First-principles data

crystal; symmetry; case; measured; theory; result
L21 AlCo2Fe; -; under uniaxial strain of +1.5% in the [111] direction; unstrained AlCo2Fe (Fm-3m): a = 5.731 Å (polycrystal, XRD); r2SCAN; "lattice parameter along the a axis 5.677 angstrom; mass density 7.289 g/cm3; avg. NN distance r_NN 2.448 angstrom; smallest first-neighbour distance of aluminum 2.449 angstrom; longest Al bond length in the first coordination shell 2.485 angstrom; mean strain normal to the load axis -0.284 %"
Ge2Si5Sn; P-42m, tetragonal; -; -; r2SCAN; "lattice parameter along the a axis 5.637 angstrom; length of lattice vector c 5.630 angstrom; mass density 3.753 g/cm3; avg. NN distance r_NN 2.413 angstrom; smallest first-neighbour distance of tin 2.535 angstrom; longest Sn bond length in the first coordination shell 2.535 angstrom"
intermetallic WVMoCr; P4mm, tetragonal; -; -; r2SCAN; "lattice parameter along the a axis 3.042 angstrom; length of lattice vector c 6.066 angstrom; mass density 11.32 g/cm3; avg. NN distance r_NN 2.606 angstrom; average distance d_avg from Mo to the 8 nearest atoms 2.666 angstrom; average distance d_avg from V to the 8 nearest atoms 2.613 angstrom"
rock-salt PbS; -; -; a = 5.93 Å (rock salt, 298 K), density 7.6 g/cm³ (cubic, 298 K); r²SCAN+rVV10; "lattice parameter along the a axis 5.942 angstrom; mass density 7.576 g/cm3; avg. NN distance r_NN 2.971 angstrom"